PBE gives CoBiS₃ in P4mm an electronic density of states near the Fermi level (within about 0.2 eV) of 0.790 states/eV per atom. SevenNet-l3i5 (machine-learned potential) gives Na₂GeO₃ in Cmc2₁ (+1.5% equibiaxial strain in (001)) a volume per atom of 14.7 Å3/atom. When unstrained Na2GeO3 (Cmc21) is measured, the volume is 13.78 Å³/atom (diffraction).